Computed values

LDA predicts that Ga4TeSeS2 (space group P3m1) (+0.8% biaxial strain in the (0001) plane) has a computed smallest direct gap of 0.209 eV.

PBEsol0 predicts that cubic PbTiO$_{3}$ (space group Pm-3m, #221) has a computed smallest direct gap of 3.413 eV.

HSE06@PBE gives RbGa$_{3}$ (space group I-4m2, #119) ((100) in-plane biaxial strain of +2.4%) (remark: doubtful: the k-points may have missed a band edge, or a crossing of bands) a computed smallest direct gap of 0.574 eV.

HSE06 predicts that ordered PbS$_{0.5}$Se$_{0.5}$ (space group P2/m, #10) ((010) in-plane biaxial strain of -1%) has a computed smallest direct gap of 0.651 eV. In the lab, unstrained PbS0.5Se0.5 (alloy, Fm-3m) shows a band gap of 0.33 eV (300 K).

GW (G0W0 from PBE) gives HfSnS$_{2}$Se$_{2}$ (space group P3m1, #156) a computed smallest direct gap of 1.873 eV.

HSE06@PBE gives ordered Al$_{0.5}$Ga$_{0.5}$As (space group P3m1, #156) a computed smallest direct gap of 1.468 eV.

B3PW91 predicts that ordered GeS$_{0.25}$Se$_{0.5}$Te$_{0.25}$ (space group Pm, #6) has a computed smallest direct gap of 1.608 eV.

HSEsol gives TiSSe (space group P3m1, #156) (at the lattice parameters of HfSSe) a computed smallest direct gap of 0.977 eV.

HSE06@PBE gives 1T-HfSe$_{2}$ (space group P-3m1, #164) a computed smallest direct gap of 2.243 eV. In experiments on HfSe2 (P-3m1), the smallest direct gap is 2.02 eV (1T, reflectivity).

HSEsol gives InGaZnO$_{4}$ (space group R3m, #160) ((0001) in-plane biaxial strain of -2%) a computed smallest direct gap of 2.904 eV. Experiment gives unstrained InGaZnO4 (R-3m) a band gap of 3.27 eV (powder, optical gap).

HSE06@PBE predicts that LiCaF3 (space group Pm-3m) has a computed smallest direct gap of 9.130 eV.

HSEsol predicts that W2Mo2Se7Te (space group P3m1) has a computed smallest direct gap of 1.367 eV.

PBE0@PBE predicts that Li$_{12}$Au$_{4}$SO$_{11}$ (space group Amm2, #38) (uniaxial strain ε = +0.75% along [010]) has a computed smallest direct gap of 3.695 eV.

PBEsol gives Li2ZrF6 (space group P-31m) (-1% biaxial strain in the (0001) plane) a computed smallest direct gap of 6.960 eV.

HSE06@PBE gives Ru4GeSi3 (space group R3) (-1.2% uniaxial strain along [0001]) a computed smallest direct gap of 0.426 eV.

GW (G0W0 from PBE) gives rock-salt LiCl (space group Fm-3m) (+2.4% biaxial strain in the (110) plane) a computed smallest direct gap of 8.887 eV. Measurements on unstrained LiCl (rock-salt, Fm-3m) find a band gap of 9.5 eV (approximate).

HSE06@PBE predicts that ordered LiTa$_{0.5}$Nb$_{0.5}$O$_{3}$ (space group R-3, #148) ((0001) in-plane biaxial strain of +1.6%, no out-of-plane cell relaxation) has a computed smallest direct gap of 4.846 eV.

MS2 predicts that wurtzite AlSb ((0001) in-plane biaxial strain of +1.5%) has a computed smallest direct gap of 1.229 eV. Experimentally, unstrained AlSb (F-43m) has a smallest direct gap of 2.22 eV (300 K).

HSE06@PBE predicts that BaSnGe$_{3}$O$_{9}$ (space group P-6c2, #188) (under 16 GPa pressure) has a computed smallest direct gap of 5.620 eV.

GW (G0W0 from PBE) predicts that LiTaO$_{3}$ (space group P4/mbm, #127) has a computed smallest direct gap of 3.946 eV. In the lab, LiTaO3 (R3c) shows a smallest direct gap of 4.9 eV (298 K).

GLLB-SC gives Cd$_{2}$ZnBr$_{6}$ (space group P-3m1, #164) a computed smallest direct gap of 4.709 eV.

PBE predicts that AlTiTaO$_{6}$ (space group P4$_{2}$nm, #102) has a computed smallest direct gap of 1.969 eV.

HSE06@PBE predicts that ordered Ge$_{0.25}$Si$_{0.75}$O$_{2}$ (space group C2, #5) ((001) in-plane biaxial strain of +2%, no out-of-plane cell relaxation) has a computed smallest direct gap of 6.764 eV.

GLLB-SC predicts that ZnS (space group P3m1, #156) has a computed smallest direct gap of 3.759 eV. Experimentally, ZnS (zincblende, F-43m) has a band gap of 3.54 eV (300 K, direct).